{"formula": "InSe", "case": "ultrathin sheet", "xc": "MS2", "electron affinity [eV]": 4.14}
{"formula": "InB5P2Sb4", "sg": "P3m1", "xc": "r2SCAN", "cell volume per atom [Å^3/atom]": 18.2}
{"formula": "BiTe", "sg": "P-3m1", "case": "-1.2% biaxial strain in the (0001) plane", "observed": "unstrained BiTe (P-3m1): volume = 33.94 Å³/atom (diffraction)", "xc": "PET-OMAD-S+D3(BJ) (machine-learned potential)", "cell volume per atom [Å^3/atom]": 31.4}
{"formula": "marcasite-type RuSb2", "case": "+1.2% (001) biaxial strain", "xc": "PET-MAD-S 1.6+D3(BJ) (machine-learned potential)", "remark": "without LO-TO splitting", "top zone-centre optical mode [1/cm]": 232}
{"formula": "GaSc2N3", "sg": "I4/mmm", "xc": "WC", "m_e* [m_e]": 0.24}
{"formula": "ZrGeSi", "sg": "C2/c", "xc": "PBE", "density of electronic states g(E) within roughly 0.2 eV on either side of the Fermi level [states/eV per atom]": 0.318}
{"formula": "ordered Si0.5Ge0.5", "sg": "P-6m2", "case": "uniaxial strain ε = -2% along [11-20]", "xc": "GFN1-xTB (tight binding)", "wavenumber of the lowest-lying optical phonon at the Brillouin zone centre (negative if imaginary) [1/cm]": 60.87}
{"formula": "tetragonal TiPbO3", "observed": "volume = 12.63 Å³/atom (diffraction)", "xc": "PBE", "cell volume per atom [Å^3/atom]": 14.1}
{"formula": "Ti2HfPb3O9", "sg": "Cm", "xc": "LDA", "average nearest-neighbor distance at the 6-coordinate Hf site [Å]": 2.061}
{"formula": "TaW6Mo", "sg": "P2/m", "xc": "EAM (force field)", "bulk modulus [GPa]": 287}
{"formula": "As3Sb", "sg": "Pm", "case": "under 2 GPa", "xc": "PBEsol", "remark": "without LO-TO splitting", "top zone-centre optical mode [1/cm]": 209}
{"formula": "Al8MoTi3", "sg": "Imm2", "case": "-3% (001) biaxial strain", "xc": "EAM (force field)", "cell volume per atom [Å^3/atom]": 16.8}
{"formula": "VW3S6Se2", "sg": "P3m1", "xc": "PBE+D3(BJ)", "density of electronic states g(E) within roughly 0.4 eV on either side of the Fermi level [states/eV per atom]": 0.176, "spin polarization near the Fermi level [%]": -25.02, "highest spin moment of any atom [μ_B]": 0.708}
{"formula": "Ba2S3", "sg": "I41md", "case": "uniaxial strain ε = +1.5% along [001]", "xc": "PBEsol", "average transverse strain [%]": -0.606}
{"formula": "CaMn2SbBi", "sg": "P3m1", "case": "uniaxial strain ε = -0.8% along [11-20]", "xc": "PBEsol", "net spin moment [μB per atom]": 0.00}
{"formula": "Zr3ScSi4", "sg": "Imm2", "case": "+3% biaxial strain in (001), no Poisson relaxation", "xc": "LDA", "density of electronic states g(E) within roughly 0.2 eV on either side of the Fermi level [states/eV per atom]": 0.508}
{"formula": "MgTe3", "sg": "P-421m", "xc": "PBE", "wavenumber of the lowest-lying optical phonon at the Brillouin zone centre (negative if imaginary) [1/cm]": 31.46}
{"formula": "TiZr2N3", "sg": "C2/m", "xc": "r2SCAN", "remark": "doubtful: it includes the strain energy of another functional's geometry", "relative energy taking the C2/m atomic ordering with 44% unlike-species pairs as zero [meV per atom]": -4.447}
{"formula": "B2NP", "sg": "R3m", "case": "+1.6% biaxial strain in the (11-20) plane", "xc": "PBEsol", "wavenumber of the lowest-lying optical phonon at the Brillouin zone centre (negative if imaginary) [1/cm]": 292.7}
{"formula": "VNbO5", "sg": "Cm", "case": "-3.6% (001) biaxial strain", "xc": "PBEsol", "remark": "doubtful", "hole eff. mass (directional harmonic avg.) [m_e]": 1.853}
{"formula": "CoFeMo4B4", "sg": "P4/m", "xc": "PW91", "net spin moment [μB per atom]": 0.20}
{"formula": "Fe2PI", "sg": "R-3m", "xc": "MACE-MPA-0 (machine-learned potential)", "cell volume per atom [Å^3/atom]": 17.4}
{"formula": "spinel CdGa2O4", "sg": "Fd-3m", "xc": "PW91", "cell volume per atom [Å^3/atom]": 11.9}
{"formula": "Zr7C3N4", "sg": "C2/m", "case": "+1.6% (001) biaxial strain", "xc": "MACE-MPA-0 (machine-learned potential)", "energy difference ΔE with respect to the unstrained lattice [meV per atom]": 10.56, "average in-plane stress (tensile positive) [GPa]": 8.156}
{"formula": "Sn3Si3C4Ge2", "sg": "P3m1", "case": "under 10 GPa", "xc": "LDA", "theoretical VBM–CBM gap [eV]": 0.00}
{"formula": "bct In", "observed": "band gap = 0 eV (a metal, no gap)", "xc": "PBE+SOC", "theoretical VBM–CBM gap [eV]": 0.00}
{"formula": "Pb3STe2", "sg": "P-3m1", "xc": "WC", "cell volume per atom [Å^3/atom]": 31.1}
{"formula": "AlGaIn2S6", "sg": "P-6m2", "case": "under 4 GPa", "xc": "HSE06@PBE", "theoretical minimum direct band gap [eV]": 1.627}
{"formula": "RuCo", "sg": "R-3m", "case": "+2.25% shear strain between [11-20] and [0001]", "xc": "PBEsol", "remark": "not the ground state; doubtful", "net spin moment [μB per atom]": 0.45}
{"formula": "ordered Ta0.25Nb0.75Se2", "sg": "P2/m", "case": "uniaxial strain ε = -0.75% along [100]", "xc": "PBE", "density of electronic states g(E) within roughly 0.4 eV on either side of the Fermi level [states/eV per atom]": 0.646}
{"formula": "Pb5SSeTe3", "sg": "I4mm", "xc": "PBE", "hole eff. mass (directional harmonic avg.) [m_e]": 0.154}
{"formula": "AlGaTi", "sg": "I41md", "xc": "PET-OMAD-S (machine-learned potential)", "remark": "without LO-TO splitting", "top zone-centre optical mode [1/cm]": 343}